{"formula": "zinc-blende GaN", "sg": "F4̄3m, no. 216", "measured": "highest zone-centre phonon 552 cm⁻¹", "xc": "PET-MAD, harmonic, on a structure that the potential relaxed and DFT didn't", "remark": "without LO-TO splitting", "maximum zone-center phonon frequency (no LO-TO splitting) [1/cm]": 550}